Comparing methods with experiment: volume

Rb2HAsO4·2H2O (P21/c): calculated: r²SCAN 13.09 Å³/atom | experiment: 12.97 Å³/atom (100 K, diffraction)
molysite (FeCl3) (R-3): calculated: DFT-LDA 20.42 Å³/atom; r2SCAN+rVV10 22.84 Å³/atom; r2SCAN+U+rVV10 23.08 Å³/atom; r²SCAN 24.38 Å³/atom; rVV10 22.85 Å³/atom; r2SCAN+U 24.71 Å³/atom | experiment: 23.12 Å³/atom (diffraction); 23.04 Å³/atom (diffraction)
MnC6H2O4N2·2H2O (P-1): calculated: r²SCAN 10.09 Å³/atom; r2SCAN+rVV10 9.37 Å³/atom | experiment: 10.04 Å³/atom (293 K, diffraction)
Sr2Si (Pnma): calculated: SevenNet-l3i5 (machine-learned potential) 33.82 Å³/atom; HSE06+D3 31.15 Å³/atom; GGA-PBEsol 32.08 Å³/atom; PET-OMAD-S (machine-learned potential) 31.92 Å³/atom; SevenNet-0+D3(BJ) (machine-learned potential) 32.03 Å³/atom; DFT-LDA 30.84 Å³/atom | experiment: 33.35 Å³/atom (diffraction)
L12 HoGa3: calculated: r²SCAN 18.74 Å³/atom; HSE 18.96 Å³/atom | experiment: 18.99 Å³/atom (diffraction); 18.87 Å³/atom (diffraction)
Ba2MnTeO6 (Fm-3m): calculated: GGA-PBE 14.09 Å³/atom; r2SCAN+U+rVV10 13.78 Å³/atom; r²SCAN 13.87 Å³/atom; GGA-PBEsol 13.62 Å³/atom; MS2 13.8 Å³/atom; r2SCAN+U 13.95 Å³/atom; PET-OMat-S (machine-learned potential) 14.49 Å³/atom; HSE 13.86 Å³/atom | experiment: 13.91 Å³/atom (diffraction); 13.82 Å³/atom (2 K, diffraction); 13.84 Å³/atom (100 K, diffraction)
NbS (P-6m2): calculated: MACE-MPA-0 (machine-learned potential) 15.49 Å³/atom; r²SCAN 15.63 Å³/atom; SevenNet-0 (machine-learned potential) 15.84 Å³/atom; DFT-LDA 14.92 Å³/atom; GGA-PBE 15.68 Å³/atom; r2SCAN-L 15.73 Å³/atom; PET-MAD-S 1.6 (machine-learned potential) 15.8 Å³/atom; GGA-PBEsol 15.17 Å³/atom | experiment: 15.55 Å³/atom (diffraction)
C8H8I2 (P21/c): calculated: r2SCAN+rVV10 12.59 Å³/atom | experiment: 12.92 Å³/atom (89 K, diffraction)